Sb4Se3Te3 (space group Pm), sheet, 1 layer | r2SCAN+D4 (remark: doubtful: it includes the strain energy of another functional's geometry) | formation enthalpy -0.14 eV atom⁻¹
beta-MoGe$_{2}$ (space group I4/mmm), (001) face, 16.4 Å slab | GGA-PBE | calculated E$_{g}$ 0.00 eV [measured: bulk MoGe2 (phase not stated): band gap = 0 eV (metallic, no gap)]
PdAs$_{2}$ (space group Pa-3), (001) face, 12.2 Å slab | r²SCAN | N(E) within ~0.2 eV of E$_{F}$ 0.254 states/eV per atom
SrCo$_{2}$As$_{2}$ (space group I4/mmm), (101) face, 11.3 Å slab | GGA-PBE | E$_{surf}$ 0.88 J/m2
α-HfNBr | optB88-vdW | V/N 21.3 Å^3/atom [measured: volume = 21.12 Å³/atom (diffraction)]
Cu$_{3}$TaSe$_{2}$S$_{2}$ (space group Cmm2) | HSEsol | calculated E$_{g}$ 2.57 eV
LiGaS$_{2}$ (space group R3m) | GGA-PBE | G$_{Hill}$ 18.49 GPa | Hill-averaged Young's modulus 47.74 GPa | second-order elastic constant C$_{11}$ 82.05 GPa | second-order elastic constant C$_{12}$ 34.56 GPa
Th$_{2}$Al (space group I4/mcm), (101) face, 9.0 Å slab | GGA-PBEsol | WF 3.35 eV
Al3NPAs (space group P3m1), Si substituting for P, 1 in 4 | MACE-MPA-0+D3(BJ) (machine-learned potential) | substitution energy 2.47 eV
YMn6SnGe5 (space group P-6m2) | MACE-MPA-0 (machine-learned potential) | G$_{Hill}$ 77.68 GPa | Hill-averaged Young's modulus 186.2 GPa | highest Γ-point phonon frequency of the simulation cell 282.3 cm⁻¹ | mixing enthalpy with respect to P6/mmm YMn$_{6}$Sn$_{6}$ and P6/mmm YMn$_{6}$Ge$_{6}$ 14.58 meV per atom | VRH Poisson's ratio 0.199 | aggregate compressional wave velocity V$_{P}$ 5.235 km/s
ordered Hf$_{0.5}$Zr$_{0.5}$SiO$_{4}$ (space group I-4m2) | GGA-PBEsol | unit-cell edge length a 6.590 Å | c-axis length 5.973 Å | calculated density 5.812 g/cm3 | average nearest-neighbour interatomic distance 1.713 Å | mean bond length at the Si site for 4-fold coordination 1.632 Å
NaC (space group I4$_{1}$/acd), (110) face, 9.5 Å slab | GGA-PBEsol | average nearest-neighbour interatomic distance 1.890 Å | height difference between the highest and lowest nuclei in the film 8.015 Å | smallest interatomic separation 1.261 Å
GeSi$_{6}$ (space group Cm), Sb on the Ge site (Sb$_\text{Ge}$) (site 2 of 2), substitution level 1/6 | GGA-PBEsol (remark: doubtful: it relaxed to a cell whose proportions differ from the given one's by over 8%) | calculated largest spacing between adjacent energy levels near the Fermi level 0.348 eV | calculated occupied-unoccupied gap 0.000 eV
Pt$_{2}$Pd$_{4}$Si$_{3}$ (space group Amm2) | optB88-vdW (remark: doubtful) | N(E) within ~0.4 eV of E$_{F}$ 0.219 states/eV per atom
ordered Sc$_{0.75}$Al$_{0.25}$N (space group C2/m), (010) face, 4.6 Å slab | GGA-PBEsol | electron affinity χ 3.29 eV
ordered GeS$_{0.5}$Te$_{0.375}$Se$_{0.125}$ (space group Cm) | PET-MAD-S 1.6 (machine-learned potential) (remark: doubtful: it includes the strain energy of another functional's geometry) | formation enthalpy -0.12 eV atom⁻¹